Simulation summary

Q: What does PBE0 give for SiSn (No. 187) (-1.6% (0001) biaxial strain)?
A: The calculated smallest direct gap is 1.643 eV.

Task: estimate the DFT (PBEsol) result for 2H-silicon carbide (-1.5% (0001) biaxial strain).
Answer: strain perpendicular to the (0001) plane 0.315 %

Q: What does DFT (PBEsol) give for zinc aluminate spinel (No. 227)?
A: The average κL at room temperature is 29.32 W/mK and the average κL at room temperature (isotopically pure) is 30.14 W/mK.
Measurements on it find a thermal conductivity of 27.3 W/(m K) (ceramic, 97.0% dense, xenon flash).

Task: estimate the rigid-ion Morse (force field) result for Zn3CaO4 (No. 215).
Answer: lowest optical phonon frequency at Γ (imaginary shown as negative) 154.2 cm-1

Q: What does PET-OMat-S+D3(BJ) (machine-learned potential) give for antifluorite potassium telluride (uniaxially strained by +2% along [001])?
A: The atomic volume is 44.4 Å3/atom.
When unstrained K2Te (Fm-3m) is measured, the volume is 45.15 Å³/atom (diffraction).

Q: What does PBE+rVV10L give for hcp elemental silver (at a pressure of 4.5 GPa)?
A: The atomic volume is 16.7 Å3/atom.
When Ag (P63/mmc) at ambient pressure is measured, the volume is 17.81 Å³/atom (diffraction).

Task: estimate the DFT (PBEsol) result for Hg2MgS3 (No. 119).
Answer: C13 52.65 GPa, C33 66.62 GPa, C44 24.32 GPa, Hill-averaged Poisson ratio 0.373, polycrystalline longitudinal sound velocity 3.699 km/s and polycrystalline transverse sound velocity 1.663 km/s

Task: estimate the DFT (PBEsol) result for zinc-blende cadmium telluride (No. 216) (at a pressure of 6 GPa).
Answer: unit-cell parameter a 6.257 Å, mass density 6.509 g/cm3, mean nearest-neighbour (NN) spacing 2.709 Å, minimum distance from Cd to its nearest neighbors 2.709 Å, longest Cd bond length in the first coordination shell 2.709 Å and ΔV/V -10.49 %
Experimentally, CdTe (F-43m) at ambient pressure has a = 6.481 Å and a density of 5.85 g/cm³ (polycrystal, hot-pressed).